Calculations on PNO2F6 (space group C2/m) (-1% (001) biaxial strain) with B1WC yield a calculated electronic band gap of 5.4 eV.
Calculations on δ-vanadium oxyphosphate (+1% strain applied along the [001] axis) with evGW0@r2SCAN yield a calculated electronic band gap of 4.4 eV.
With SOGGA, we obtain for Al3NiCuIrSc3 (space group P-62m) a calculated electronic band gap of 0.0 eV.
With HSE, we obtain for GaInPSb (space group P222_1) a calculated electronic band gap of 0.4 eV.
With PBE0, we obtain for Pb2CdSnS4 (space group P4mm) (+1.5% biaxial strain in the (001) plane, other dimensions held) a calculated electronic band gap of 1.2 eV.
With HSE, we obtain for TiHf2VO8 (space group C222) (+2% biaxial strain in the (100) plane, other dimensions held) (remark: doubtful) a calculated electronic band gap of 1.9 eV.
Calculations on ZnYSbO (space group P4/nmm) with MN15 yield a calculated electronic band gap of 2.0 eV.
With HISS, we obtain for coronene (C24H12) (pressure: 3 GPa) a calculated electronic band gap of 2.8 eV. Experimentally, C24H12 (P21/c) has an optical gap of 2.8 eV (film, 100 nm, electron energy-loss spectroscopy).
With PBEsol+DMFT, we obtain for Al3Mn3SiGe2 (space group Aem2) a calculated electronic band gap of 0.3 eV.
With LAK, we obtain for ZnPb3S3Se (space group R3m) a calculated electronic band gap of 0.8 eV.
With r2SCAN+SOC, we obtain for cubic antiperovskite SnBa3O (+3% biaxial (001) strain at constant perpendicular cell length) a calculated electronic band gap of 0.0 eV.
With HSE, we obtain for C15 Rh2Pu a calculated electronic band gap of 0.0 eV. When Rh2Pu (Fd-3m) is measured, the band gap is 0 eV (MgCu2 type, a metal, no gap).
Calculations on Sn3TaSSe7 (space group P3m1) with LDA yield a calculated electronic band gap of 0.0 eV.
Calculations on GeSn3S7Te (space group P3m1) with optB88-vdW yield a calculated electronic band gap of 0.0 eV.
Calculations on Cs2Rb2KCuAs2 (space group R-3m) with GGA-PBEsol yield a calculated electronic band gap of 0.6 eV.
With LDA, we obtain for C13H6S12 (space group P-1) a calculated electronic band gap of 0.9 eV.
Calculations on FeGe4S2Te3 (space group Cm) with r²SCAN yield a calculated electronic band gap of 0.0 eV.
With HISS, we obtain for C4H4N8O2 (space group P2_1/c) (-1.2% strain applied along the [001] axis) a calculated electronic band gap of 4.0 eV.
With HISS, we obtain for fergusonite LuNbO4 (space group C2/c) a calculated electronic band gap of 6.1 eV.
With HSE, we obtain for TaW5Nb (space group Fmm2) a calculated electronic band gap of 0.0 eV.
Calculations on MgHfTiO5 (space group Cmc21) (+2.4% biaxial strain in the (001) plane, other dimensions held) with r²SCAN yield a calculated electronic band gap of 3.5 eV.
With GW (G₀W₀@r2SCAN), we obtain for GaSF (space group P3m1) (pressure: 1 GPa) a calculated electronic band gap of 5.5 eV.
Calculations on Hf6P2As (space group P-62m) with rev-vdW-DF2 yield a calculated electronic band gap of 0.0 eV.
With LDA, we obtain for L10 MnGa (space group P4/mmm) (+1% uniaxial strain along [110]) (remark: not the ground state) a calculated electronic band gap of 0.0 eV.